First-principles data

* rhombohedral SrZnO2 in R-3m, under biaxial strain of +2.4% in the (0001) plane, other dimensions fixed: HSE06 hybrid DFT calculated minimum direct band gap 4.326 eV, ΔE vs. the undeformed cell 6.957 meV per atom, average in-plane stress (σxx + σyy)/2 (tensile > 0) 2.505 GPa [experiment: SrZnO2 (Pnma): band gap = 3.95 eV (nanostructure, optical absorption edge)]
* tetragonal Ba2ZrS2Te2 in I4/mmm: r2SCAN meta-GGA calculated minimum direct band gap 0.290 eV
* monoclinic Lu2Ge2O7 in C2/m, same cell size and shape as Sc2Ge2O7: r2SCAN meta-GGA calculated minimum direct band gap 4.742 eV
* trigonal Pd2In3 in P-3m1, uniaxial [11-20] strain of +2%: HISS (remark: doubtful: differences from other cells or methods may come from unequal k-meshes, smearings or other settings; without LO-TO splitting) top zone-centre optical mode 191 1/cm